VSSe (P3m1, #156), lattice parameters set to HfSSe values by PBEsol+DMFT → largest persistent d-electron local moment in the paramagnet 0.806 μ_B, maximum short-time (τ = 0) d-shell moment 1.939 μ_B, mass enhancement m*/m 1.816
Al3PO7 (R3m, #160) by BEEF-vdW → computed band-gap energy 5.49 eV
Hf2ZrS2Te2Se2 (C2/m, #12) by rVV10 → formation energy -1.25 eV/atom
La2CaNi2 (Cmmm, #65) by r2SCAN+rVV10 → DOS within ~0.2 eV of E_F 0.842 states/eV per atom
Ba2AlO3Br (P4/nmm, #129) by GAM → hole effective mass (harmonic mean over directions) 1.572 m₀
Mg2LaHgP3 (P6_3/mmc, #194), +1.2% uniaxial deformation along [11-20] by r2SCAN → volume per atom 24.2 Å^3/atom
BaSr3Ni4Si4 (I4mm), +1.5% biaxial strain in the (100) plane by r2SCAN → DOS within ~0.4 eV of E_F 0.658 states/eV per atom, strain energy per atom 2.141 meV/atom, avg. in-plane stress (+ = tension) 0.893 GPa
Pb3Sc4O9 (R-3, #148) by MACE-MPA-0 (machine-learned potential) → arithmetic mean of the Voigt and Reuss shear moduli 55.72 GPa, Young's modulus E in the Hill approximation 145.3 GPa, elastic modulus C11 210.4 GPa, elastic modulus C12 95.42 GPa, elastic modulus C13 62.11 GPa, elastic modulus C33 249.9 GPa
Ga5AlN6 (C222) by PBEsol → ε_s 10.1
Ti3MoW2Ge2Si (Amm2, #38) by PBEsol → formation energy -0.49 eV/atom
BaCa2Br6 (P-31m, #162) by LDA → computed band-gap energy 4.35 eV
MgMoO4 (magnesium molybdate) (P2_1/c, #14) by r2SCANh+SOC → computed band-gap energy 5.82 eV [lab value: MgMoO4 (C2/m): band gap 4.97 eV (single crystal, optical absorption edge)]
Nb8CuAg3 (I4mm) by LDA (remark: doubtful: it includes the strain energy of another functional's geometry) → mixing energy relative to Nb2Cu and Nb2Ag in the P4/nmm structure 11.73 meV/atom
CaCoOS (Cmc2_1, #36), [010], [100] shear strain component = +3% by PBEsol+SOC → largest local magnetic moment (spin contribution) 2.052 μ_B, maximum absolute site-resolved orbital moment m_orb 0.127 μ_B [lab value: unstrained CaCoOS (P63mc): ordered moment 2.72 μB (for Co, 8 K, neutron powder diffraction)]
orthorhombic digallium triselenide by r2SCAN → bulk modulus B_0 34 GPa [lab value: Ga2Se3 (Cc): bulk modulus 51 GPa (powder, high-pressure X-ray diffraction)]
chalcopyrite CdSnSb2, (100) in-plane biaxial strain of +1.2% by PBEsol → lowest Γ-point phonon frequency excluding acoustic modes (imaginary reported as negative) 32.05 cm^-1
MgHf2C (P6_3/mmc, #194) by PET-MAD-S 1.6 (machine-learned potential) → arithmetic mean of the Voigt and Reuss shear moduli 58.57 GPa, Young's modulus E in the Hill approximation 143.4 GPa, elastic modulus C11 206.0 GPa, elastic modulus C12 33.86 GPa, elastic modulus C13 37.78 GPa, elastic modulus C33 154.8 GPa
Pd2AgGa (P4/mmm, #123) by PET-OMat-S (machine-learned potential) → bulk modulus B_0 122 GPa
Cd3Mg3S4Te2 (P3m1, #156) by r2SCAN → m_e* 0.20 m₀
MoNi3 (P6_3/mmc, #194) by r2SCAN → volume per atom 11.6 Å^3/atom [lab value: MoNi3 (Pmmn): volume 11.90 Å³/atom (diffraction)]
SrPdAl3 (I4mm, #107) by PBEsol → ρ_0λ within the basal plane 11.63 10⁻¹⁶ Ω m², c-axis resistivity–mean free path product 14.10 10⁻¹⁶ Ω m², ν_H 0.285, longitudinal sound speed in the polycrystalline material 5.271 km/s, transverse acoustic velocity v_T in polycrystalline form 2.890 km/s, Θ_D (elastic) 350.5 K
Ba2N2Br (C2/c, #15) by BEEF-vdW → DOS within ~0.2 eV of E_F 0.506 states/eV per atom
Ti2Sn (P6_3/mmc, #194), (0001) in-plane biaxial strain of -1.5% by PBEsol (remark: without LO-TO splitting) → maximum zone-center phonon frequency (no LO-TO splitting) 285 cm^-1
GeSi3 (P-4m2, #115), at a pressure of 6 GPa by PBEsol → relative volume change -5.810 %
Zr2InAl (P4/mmm), -1% biaxial strain in the (100) plane by PET-MAD-S 1.6 (machine-learned potential) → volume per atom 20.3 Å^3/atom
BaSrSbCl (R3m, #160) by PBEsol → lowest Γ-point phonon frequency excluding acoustic modes (imaginary reported as negative) 76.14 cm^-1
RuRhGa2 (P4/mmm, #123) by PBEsol → volume per atom 13.4 Å^3/atom
AlB3PNAs2 (Cm, #8) by PET-MAD-S 1.6 (machine-learned potential) → formation energy 0.00 eV/atom
wolframite-type MgWO4 (P2/c), +0.8% biaxial strain in the (001) plane by PBEsol → ε_s 13.9 [lab value: unstrained MgWO4 (P2/c): static permittivity 18 (298 K, eps22 component, 5-500 kHz)]
CdSiN2 (I-42d, #122), at a pressure of 10 GPa by HSE06 → computed band-gap energy 3.31 eV
Ta3Nb5Au2 (Amm2, #38) by r2SCAN+SOC → DOS within ~0.4 eV of E_F 0.927 states/eV per atom
InGaSSe (R3m, #160), (0001) in-plane biaxial strain of -1% by r2SCAN+D4 → strain energy per atom 1.750 meV/atom, avg. in-plane stress (+ = tension) -1.098 GPa